Computed values

Formula & Space group & System & Theory & Remark & Calculated band gap [eV] & experiment \\
\hline
ilmenite-type zinc metatitanate & - & ε$_{biax}$ = -1.2% in the (0001) plane & SG4 & - & 3.03 & unstrained ZnTiO3 (R-3): band gap = 3.1 eV \\
RbLiPtF6 & P312 & - & HSE & - & 5.14 & - \\
CaPtGeH & P4/nmm & - & HSE & - & 0.00 & - \\
Cs$_{2}$NaTa$_{3}$O$_{9}$ & P-3m1 & - & HISS+SOC & - & 3.72 & - \\
Zn$_{4}$As$_{2}$IBr & I-4 & - & evGW0@r²SCAN & - & 2.47 & - \\
europium dicarbide & I4/mmm & - & LDA+U & - & 0.00 & - \\
Pd$_{3}$Zn & I4/mmm & - & GGA-PBEsol & - & 0.00 & - \\
Rb3Ag2AuCl6 & C2/m & on the lattice of K3Ag2AuCl6 & HSE & - & 4.91 & - \\
AlSb & F-43m & -0.75% biaxial strain in the (110) plane & GLLB-SC & - & 1.92 & unstrained AlSb (F-43m): band gap = 1.63 eV (300 K) \\
ZrAgCu & I4mm & - & AM05 & - & 0.00 & - \\
H$_{4}$SnN$_{2}$F$_{2}$ & C2/m & - & RS-DDH & - & 6.41 & - \\
copper germanium selenide & Cc & - & MS2 & doubtful: the gap is so narrow that the bands may be crossed or inverted & 0.06 & band gap = 0.81 eV (300 K, optical absorption edge) \\
bixbyite indium sesquioxide & - & ε$_{biax}$ = +1.2% in the (001) plane & LDA & - & 0.87 & unstrained In2O3 (cubic, Ia-3): band gap = 2.8 eV \\
MgSiO3 & Ibam & +2.25% shear strain between [001] and [010] & GW (G0W0 from r²SCAN) & - & 7.36 & unstrained MgSiO3 (enstatite, Pbca): band gap = 8.8 eV (300 K, normal-incidence specular reflectance) \\
wurtzite zinc(II) sulfide & P6$_{3}$mc & - & HSE & - & 3.45 & band gap = 3.91 eV (2H, 2 K, gap at Gamma) \\
Cd$_{6}$SSe$_{2}$Te$_{3}$ & Pm & - & HISS & - & 1.64 & - \\
ZnAl$_{2}$SiN$_{4}$ & I-42m & - & DD-RSH-CAM & - & 5.44 & - \\
InGa$_{4}$P$_{2}$As$_{3}$ & R3m & pressurized to 4 GPa & DD-r²SCANH & - & 1.78 & - \\
Sr$_{2}$Hf$_{3}$O$_{8}$ & C2/m & pressurized to 1.5 GPa & GW (G0W0 from HSE06) & - & 6.67 & - \\
copper aluminium ditelluride & Pm & pressurized to 0.5 GPa & DD-r²SCANH & - & 1.34 & CuAlTe2 (I-42d) at ambient pressure: band gap = 2.06 eV \\
MgAu$_{2}$S$_{4}$ & I4$_{1}$/a & - & GGA-PBEsol & - & 0.70 & - \\
BaAlGaB$_{2}$O$_{7}$ & R3 & - & AM05 & - & 4.54 & - \\
ZrAuIn & F-43m & - & HSE & - & 0.69 & - \\
In$_{2}$GaAlAs$_{3}$P & Cm & ε$_{biax}$ = +2% in the (001) plane & HSE & - & 1.12 & - \\